Within PBEsol, the (100) surface of PbGeSSe [Pmn21] (10.2 Å film) is found to have an average nearest-neighbour interatomic distance of 2.594 angstrom, a film thickness (nucleus to nucleus) of 8.097 angstrom and a separation of the closest pair of atoms of 2.303 angstrom.

C substituting for Ge (site 2 of 3) in Sn2Si3Ge5 [C2] (20% C) was studied in PBEsol, where its theoretical widest gap in the density of states around E_F equals 0.202 eV and its theoretical energy separation between the highest filled and lowest empty states equals 0.202 eV.

The point defect Cl_O (next to 1 Al, 1 Cu and 2 In) in ordered CuIn0.5Al0.5O2 [C2/m] (25% Cl) was studied in PBEsol, where its average distance from the dopant site to its 4 nearest neighbors equals 2.641 angstrom and its relative change in volume per atom equals 19.95 %.

Within LDA, a 2D slab of 2H ε-gallium selenide (3 layers) is found to have an ionization energy of 5.52 eV. When GaSe (P-6m2) is measured, the ionisation energy is 5.4 eV (ultraviolet photoemission in ultrahigh vacuum).